Simulation summary

Calculations on cubic ordered Mg0.75Zn0.25S (Pm-3m, #221) with GGA-PBE yield a density of 3.156 g/cm3, a mean nearest-neighbour (NN) spacing of 2.598 Å, a cell parameter a of 5.195 Å and an average distance from the S site to its 6 nearest neighbors of 2.598 Å.
With LDA, we obtain for orthorhombic CrVRbO6 (Imma, #74) a density of 4.160 g/cm3, a mean nearest-neighbour (NN) spacing of 1.928 Å, a cell parameter a of 6.798 Å, a unit-cell edge length b of 6.890 Å, a unit-cell edge length c of 9.694 Å and an average distance from the Cr site to its 6 nearest neighbors of 1.784 Å.
With PBE+D3(BJ), we obtain for hexagonal MoSSe (P63mc, #186) a density of 6.222 g/cm3, a mean nearest-neighbour (NN) spacing of 2.444 Å, a cell parameter a of 3.212 Å, a unit-cell edge length c of 12.37 Å and an average distance from the Mo site to its 6 nearest neighbors of 2.464 Å.
With LDA, we obtain for monoclinic Sc2Cd3SiO8 (Cm, #8) a density of 5.644 g/cm3, a mean nearest-neighbour (NN) spacing of 1.969 Å, a cell parameter a of 18.00 Å, a unit-cell edge length b of 3.170 Å, a unit-cell edge length c of 6.098 Å and a conventional-cell β of 99.59 °.
Calculations on cubic ordered Mg0.75Cd0.25O (Pm-3m, #221) with r²SCAN yield a density of 4.885 g/cm3, a mean nearest-neighbour (NN) spacing of 2.196 Å, a cell parameter a of 4.393 Å and an average distance from the Cd site to its 6 nearest neighbors of 2.196 Å.
Calculations on tetragonal PtNbSiP (P4/nmm, #129) with GGA-PBEsol yield a density of 9.630 g/cm3, a mean nearest-neighbour (NN) spacing of 2.568 Å, a cell parameter a of 3.631 Å, a unit-cell edge length c of 9.081 Å and an average distance from the Nb site to its 12 nearest neighbors of 2.843 Å.
Calculations on ScMo2Cr (P2/m) with GGA-PBEsol yield a density of 7.892 g/cm3, a mean nearest-neighbour (NN) spacing of 2.646 Å, a cell parameter a of 2.745 Å, a unit-cell edge length b of 4.311 Å, a unit-cell edge length c of 5.215 Å and a conventional-cell β of 99.93 °.
With GGA-PBE, we obtain for hexagonal CoCsCl3 (P63/mmc, #194) (spins alternating (0001) planes) a density of 3.488 g/cm3 and a mean nearest-neighbour (NN) spacing of 2.693 Å.
Calculations on C15 Mn2Zr with GGA-PBEsol yield a density of 8.041 g/cm3, a mean nearest-neighbour (NN) spacing of 2.590 Å, a cell parameter a of 6.926 Å and an average distance from the Mn site to its 6 nearest neighbors of 2.449 Å.
With r²SCAN, we obtain for Pt6PbSi2 (P-6) a density of 16.53 g/cm3, a mean nearest-neighbour (NN) spacing of 2.516 Å, a cell parameter a of 6.796 Å, a unit-cell edge length c of 3.602 Å and an average distance from the Pb site to its 3 nearest neighbors of 2.699 Å.
Measurements on Co3HfB2 (P6/mmm) find a = 4.84, c = 3.036 Å (diffraction). With GGA-PBE, we obtain for hexagonal Co3HfB2 (P6/mmm, #191) a density of 10.21 g/cm3, a mean nearest-neighbour (NN) spacing of 2.184 Å, a cell parameter a of 4.809 Å, a unit-cell edge length c of 3.060 Å and an average distance from the Hf site to its 20 nearest neighbors of 2.849 Å.
With GGA-PBEsol, we obtain for cubic Fe4TaCa (F-43m, #216) (+1% biaxial strain in the (001) plane) a density of 8.959 g/cm3, a mean nearest-neighbour (NN) spacing of 2.556 Å, a shortest Fe–neighbor distance in the first coordination shell of 2.417 Å, a longest center-to-vertex distance in the Fe coordination polyhedron of 2.464 Å and a strain along the (001) plane normal of -1.101 %.
With r²SCAN, we obtain for tetragonal Al2GaScP4 (P4/mmm, #123) a density of 3.565 g/cm3, a mean nearest-neighbour (NN) spacing of 2.521 Å, a cell parameter a of 3.643 Å, a unit-cell edge length c of 10.27 Å and an average distance from the P site to its 6 nearest neighbors of 2.573 Å.
With GGA-PBE, we obtain for cubic LiTe2O6 (Fd-3m, #227) a density of 4.160 g/cm3, a mean nearest-neighbour (NN) spacing of 2.127 Å, a cell parameter a of 10.46 Å and an average distance from the Li site to its 6 nearest neighbors of 3.166 Å.
With rev-vdW-DF2, we obtain for orthorhombic ZrSi3C4 (Pmm2, #25) a density of 3.398 g/cm3, a mean nearest-neighbour (NN) spacing of 1.755 Å, a cell parameter a of 3.239 Å, a unit-cell edge length b of 5.672 Å, a unit-cell edge length c of 5.947 Å and an average distance from the Zr site to its 3 nearest neighbors of 2.068 Å.
Calculations on tetragonal Co2BaPAs (I4mm, #107) with GGA-PBEsol yield a density of 6.631 g/cm3, a mean nearest-neighbour (NN) spacing of 2.430 Å, a cell parameter a of 3.788 Å, a unit-cell edge length c of 12.60 Å and an average distance from the Co site to its 4 nearest neighbors of 2.245 Å.
With r²SCAN, we obtain for Sn3C2Ge (P3m1) a density of 6.314 g/cm3, a mean nearest-neighbour (NN) spacing of 2.266 Å, a cell parameter a of 3.793 Å, a unit-cell edge length c of 9.558 Å and an average Sn-site bond length (first coordination sphere) of 2.265 Å.
Calculations on orthorhombic Sn2Pd3Ni3 (Pmm2, #25) with GGA-PBEsol yield a density of 10.71 g/cm3, a mean nearest-neighbour (NN) spacing of 2.626 Å, a cell parameter a of 4.414 Å, a unit-cell edge length b of 5.560 Å, a unit-cell edge length c of 4.628 Å and an average distance from the Pd site to its 12 nearest neighbors of 2.730 Å.
With GGA-PBEsol, we obtain for tetragonal ordered In0.2Ga0.8N (I-4, #82) a density of 6.367 g/cm3, a mean nearest-neighbour (NN) spacing of 1.967 Å, a cell parameter a of 7.252 Å, a unit-cell edge length c of 4.600 Å and an average distance from the N site to its 4 nearest neighbors of 1.991 Å.
With GGA-PBE, we obtain for HfZrSi2O8 (I-4) a density of 6.274 g/cm3, a mean nearest-neighbour (NN) spacing of 1.746 Å, a cell parameter a of 4.763 Å, a unit-cell edge length c of 10.59 Å and an average distance from the Si site to its 4 nearest neighbors of 1.666 Å.
When Sn2Ni2La (I4/mmm) is measured, a = 4.461, c = 10.19 Å (CeAl2Ga2 type). Calculations on tetragonal Sn2Ni2La (I4/mmm, #139) with GGA-PBEsol yield a density of 8.107 g/cm3, a mean nearest-neighbour (NN) spacing of 2.675 Å, a cell parameter a of 4.428 Å, a unit-cell edge length c of 10.31 Å and an average distance from the Sn site to its 5 nearest neighbors of 2.567 Å.
Calculations on CuAu-ordered Ga2AsSb (P-4m2) with GGA-PBEsol yield a density of 5.451 g/cm3, a mean nearest-neighbour (NN) spacing of 2.524 Å, a cell parameter a of 4.169 Å, a unit-cell edge length c of 5.892 Å and an average distance from the Ga site to its 4 nearest neighbors of 2.554 Å.
With GGA-PBE, we obtain for cubic Fe2LaCaO6 (Fm-3m, #225) a density of 5.760 g/cm3, a mean nearest-neighbour (NN) spacing of 2.068 Å, a cell parameter a of 7.640 Å and an average distance from the Fe site to its 6 nearest neighbors of 1.910 Å.
With GGA-PBEsol, we obtain for half-Heusler YAuSn (F-43m) a density of 9.194 g/cm3, a mean nearest-neighbour (NN) spacing of 2.874 Å, a cell parameter a of 6.637 Å and an average distance from the Y site to its 4 nearest neighbors of 2.874 Å.
Calculations on MgReN2 (P63/mmc) with r²SCAN yield a density of 10.14 g/cm3, a mean nearest-neighbour (NN) spacing of 2.140 Å, a cell parameter a of 2.902 Å, a unit-cell edge length c of 10.72 Å and an average distance from the Mg site to its 6 nearest neighbors of 2.155 Å.
With GGA-PBEsol, we obtain for Na6ZnGa2 (C2/m) a density of 2.443 g/cm3, a mean nearest-neighbour (NN) spacing of 2.875 Å, a cell parameter a of 9.123 Å, a unit-cell edge length b of 5.293 Å, a unit-cell edge length c of 10.13 Å and a conventional-cell β of 107.7 °.
With GGA-PBE, we obtain for FePb2TaO6 (Fm-3m) (-2% uniaxial strain along [001]) (remark: not the ground state) a density of 10.03 g/cm3, a mean nearest-neighbour (NN) spacing of 2.124 Å, a shortest O–neighbor distance in the first coordination shell of 1.948 Å, a longest center-to-vertex distance in the O coordination polyhedron of 2.007 Å and an average strain perpendicular to the loading direction of -2.103 %.
With GGA-PBE, we obtain for tetragonal In4Ag (I4/mmm, #139) a density of 7.526 g/cm3, a mean nearest-neighbour (NN) spacing of 3.174 Å, a cell parameter a of 3.386 Å, a unit-cell edge length c of 21.83 Å and an average distance from the Ag site to its 8 nearest neighbors of 3.038 Å.
With PBE+D3(BJ), we obtain for orthorhombic SnMnH3 (Cmcm, #63) a density of 6.549 g/cm3, a mean nearest-neighbour (NN) spacing of 1.748 Å, a cell parameter a of 2.997 Å, a unit-cell edge length b of 13.60 Å, a unit-cell edge length c of 4.397 Å and an average distance from the Mn site to its 4 nearest neighbors of 1.617 Å.
With GGA-PBE, we obtain for cubic PtHfSi (F-43m, #216) (-1% biaxial strain in the (110) plane) a density of 11.91 g/cm3, a mean nearest-neighbour (NN) spacing of 2.617 Å, a shortest Hf–neighbor distance in the first coordination shell of 2.625 Å, a longest center-to-vertex distance in the Hf coordination polyhedron of 2.636 Å and a strain along the (110) plane normal of 0.886 %.
With GGA-PBE, we obtain for monoclinic PbGaIn10 (C2, #5) a density of 7.198 g/cm3, a mean nearest-neighbour (NN) spacing of 3.293 Å, a cell parameter a of 11.60 Å, a unit-cell edge length b of 5.768 Å, a unit-cell edge length c of 10.34 Å and a conventional-cell β of 108.1 °.
Experiment gives CoNaO2 (R-3m) a = 2.888, c = 15.599 Å (rhombohedral layered, 300 K, hexagonal setting, powder XRD). Calculations on O3-CoNaO2 with GGA-PBEsol yield a density of 5.100 g/cm3, a mean nearest-neighbour (NN) spacing of 2.022 Å, a cell parameter a of 2.890 Å, a unit-cell edge length c of 15.38 Å and an average distance from the Co site to its 4 nearest neighbors of 1.925 Å.